First-principles data

- NiAs-type zirconium monotelluride, (11-20) surface plane, t_film = 5.6 Å: SevenNet-l3i5 (machine-learned potential) surface energy σ 0.85 J/m^2
- AsGa7Sb6 (space group R3m, No. 160): r2SCAN meta-GGA formation energy -0.25 eV per atom
- ferroelectric lithium metatantalate (space group R3c, No. 161), Zr_{Ta}, 1 out of 8: DFT (PBEsol) cell length a 5.163 angstrom, unit-cell edge length c 13.86 angstrom, mean dopant–neighbour distance over the 6 closest atoms 2.077 angstrom, atomic volume change ΔΩ/Ω0 1.323 %
- HfO3Sn (space group R-3, No. 148), two-dimensional structure, 2 ML: HSE06@PBE calculated Eg^dir 4.372 eV
- niobium iron antimonide half-Heusler: r2SCAN meta-GGA cell length a 5.923 angstrom; vs observed: a = 5.95 Å (half-Heusler, ceramic)
- elemental ruthenium (Ru) (space group Fm-3m, No. 225), (111) surface plane, t_film = 6.5 Å: r2SCAN+rVV10 WF 5.17 eV; vs observed: Ru (P63/mmc): work function = 4.6 eV (polycrystal)
- TaHfC2 (space group P-6m2), neutral Hf vacancy, 32-atom cell: DFT (PBE) D(E) averaged from about 0.4 eV below to about 0.4 eV above EF 0.276 states/eV per atom
- 1T-SnSe2 (space group P-3m1): PBE+D3(BJ) volume per atom 25.5 Å³/atom; vs observed: volume = 25.74 Å³/atom (diffraction)
- lanthanum yttriate (LaYO3) (space group P3m1, No. 156): DFT-LDA calculated Eg^dir 4.320 eV
- Hf2Zr3N5 (space group R-3m): PW91 (remark: doubtful: it includes the strain energy of another functional's geometry) formation energy -1.80 eV per atom
- MgO2Zn (space group Pmc21, No. 26), neutral V_{Mg}, supercell size: 32 atoms, reference: pure elements: PBE+D3 (remark: doubtful: it includes the strain energy of another functional's geometry) ΔEf 8.74 eV
- trigonal lithium metaniobate, (11-20) surface plane, t_film = 7.7 Å: HSE06 hybrid DFT calculated Eg^dir 4.013 eV; vs observed: bulk LiNbO3 (R3c): smallest direct gap = 4.12 eV (optical absorption)